Simulation summary

Nb on the Mo site (next to 6 Si and 6 Ti) in ZrTi3Mo4Si8 (No. 5) (1 of 8 replaced) was studied in r2SCAN, where its DOS within ~0.4 eV of E_F equals 0.522 states/eV per atom. K4MnZnTe4 (I222) was studied in PBE, where its density equals 3.531 g/cc, its mean nearest-neighbour (NN) spacing equals 3.066 Å, its a-axis lattice constant equals 6.973 Å, its lattice parameter b equals 7.450 Å, its unit cell dimension c equals 14.25 Å and its mean separation ⟨d⟩ between manganese and its 4 closest neighbors equals 2.748 Å. Within HSE06@PBE, a sheet of InGa2Se3 (Cm) (1 layer) (remark: doubtful) is found to have an electron affinity (EA) of 3.72 eV. Within PBE, Mn on the Ni site in RuCo2Ni2 (No. 166) (25% Mn doping) is found to have an a-axis lattice constant of 2.559 Å, a unit cell dimension c of 30.82 Å, an average bond length at the dopant site (12 nearest neighbors) of 2.537 Å and a volume change per atom of -0.078 %. Within PBEsol, B substituting for N in Hf2Mo2CN (Cmmm) (1 in 4) is found to have a DOS within ~0.4 eV of E_F of 0.601 states/eV per atom. a TiS2(110) slab (No. 122) (5.7-Å-thick slab) was studied in HSE06 (remark: doubtful: the cells may differ in a second way, such as a distortion that only some of them made, so their differences needn't come from the stated change), where its valence band maximum below the vacuum level equals 7.00 eV. MoN (P63/mmc) was studied in r2SCAN, where its DOS within ~0.4 eV of E_F equals 0.378 states/eV per atom. Within PBE, a marcasite FeTe2(010) slab (15.6-Å-thick slab) (remark: doubtful) is found to have a DOS at the Fermi level of 0.522 states/eV per atom. 15R-SiC (No. 160) was studied in PBE, where its a-axis lattice constant equals 3.094 Å and its unit cell dimension c equals 37.97 Å. In experiments on it, a = 3.08, c = 37.7 Å (15-layer polytype). Within PBE+D3, a SnSiGe2(11-20) slab (No. 160) (hydrogen-terminated film, 8.2 Å thick) is found to have an electron affinity (EA) of 3.49 eV. GaAlSb2 (No. 5) was studied in PBE, where its a-axis lattice constant equals 6.227 Å, its lattice parameter b equals 6.215 Å, its unit cell dimension c equals 6.226 Å, its density equals 4.689 g/cc, its mean nearest-neighbour (NN) spacing equals 2.694 Å and its mean separation ⟨d⟩ between gallium and its 4 closest neighbors equals 2.694 Å. a TiNiGe2(100) slab (No. 31) (7.7-Å-thick slab) was studied in PBE, where its work function Φ equals 4.28 eV. Within PBEsol, YSc2AlN4 (No. 1) is found to have a mean atomic volume of 11.5 Å³/atom. Within PBEsol, a CaZrAl2Pb2(100) slab (No. 107) (6.4-Å-thick slab) (remark: doubtful: it includes the strain energy of another functional's geometry) is found to have a surface energy of 1.01 J/m^2. a Rb2S3(100) slab (No. 36) (14.7-Å-thick slab) was studied in HSE06@PBE, where its valence band maximum below the vacuum level equals 5.19 eV. The (0001) surface of GaInO3 (R-3) (14.1 Å film) was studied in PBE0@PBE, where its valence band maximum below the vacuum level equals 7.85 eV.